DFT results

orthorhombic GaVSe<sub>4</sub> in Pnc2; PET-OMAD-S (machine-learned potential); volume: 20 Å³ per atom
AgHg5Cu in I4mm; DFT-HSE06; volume: 21 Å³ per atom
orthorhombic Fe<sub>4</sub>Co<sub>2</sub>PtNi<sub>3</sub> in Amm2; PET-OMat-S (machine-learned potential); volume: 12 Å³ per atom
CaZrSiGeO7 in P1, -0.8% biaxial strain in the (001) plane; SG4; volume: 13 Å³ per atom
tetragonal In<sub>2</sub>GeO<sub>2</sub> in I4/mmm; DFT-r2SCAN; volume: 16 Å³ per atom
tetragonal ZrGeSi<sub>4</sub>N<sub>8</sub> in I-4; PET-OMat-S (machine-learned potential); volume: 11 Å³ per atom
In5AsSb4 in R3m; PET-MAD-S 1.6 (machine-learned potential); volume: 34 Å³ per atom
cubic Na<sub>2</sub>LiNiH<sub>6</sub> in Fm-3m, under 9 GPa; MACE-MPA-0 (machine-learned potential); volume: 8 Å³ per atom
triclinic PdPt<sub>3</sub>Si<sub>4</sub> in P-1, -4.5% uniaxial strain parallel to [100]; DFT-HSE06; volume: 15 Å³ per atom
monoclinic VNi<sub>2</sub>Te<sub>6</sub> in C2/m, under 1.5 GPa; r²SCAN+D3(BJ); volume: 24 Å³ per atom
tetragonal GeTiO<sub>3</sub> in P4mm, under 8 GPa; AM05; volume: 11 Å³ per atom
C6H4F8N2O6 in P-1, +1.6% biaxial strain in the (100) plane; PET-OMat-S+D3(BJ) (machine-learned potential); volume: 12 Å³ per atom [experiment: unstrained C6H4F8N2O6 (P-1): volume 11.69 Å³/atom (293 K, diffraction)]
monoclinic Y<sub>4</sub>CNS<sub>2</sub> in P2/m, +0.8% equibiaxial strain in (001); DFT-HSE06; volume: 18 Å³ per atom
tetragonal Ni<sub>3</sub>Cu in I4/mmm; DFT-r2SCAN; volume: 11 Å³ per atom
tetragonal TiAg in P4/mmm; DFT (LDA); volume: 16 Å³ per atom [experiment: volume 17.17 Å³/atom (diffraction)]
monoclinic BiP in C2/m, under 0.5 GPa; mBEEF; volume: 30 Å³ per atom
tetragonal NiPd<sub>5</sub>Si<sub>3</sub> in I-4m2; DFT-PBEsol; volume: 15 Å³ per atom
orthorhombic Y<sub>3</sub>GaSe<sub>2</sub> in Immm; PET-OMat-S (machine-learned potential); volume: 25 Å³ per atom
tetragonal La<sub>4</sub>AsS<sub>7</sub> in P-4m2; DFT-HSE06; volume: 23 Å³ per atom
rhombohedral Ba<sub>2</sub>BiSbO<sub>6</sub>, +1% equibiaxial strain in (0001); vdW-DF2; volume: 17 Å³ per atom [experiment: unstrained Ba2BiSbO6 (R-3): volume 15.66 Å³/atom (diffraction)]
orthorhombic Pb<sub>2</sub>HgSnS<sub>4</sub> in Pmm2; DFT-r2SCAN; volume: 25 Å³ per atom
trigonal Ga<sub>6</sub>NP<sub>4</sub>As in P3m1, under 5 GPa; GFN1-xTB (tight binding); volume: 20 Å³ per atom
hexagonal La<sub>2</sub>PdNiBi<sub>2</sub> in P-6m2; DFT-HSE06; volume: 26 Å³ per atom
rhombohedral Na<sub>2</sub>PdCl<sub>6</sub> in R-3; PET-MAD-S 1.6+D3(BJ) (machine-learned potential); volume: 23 Å³ per atom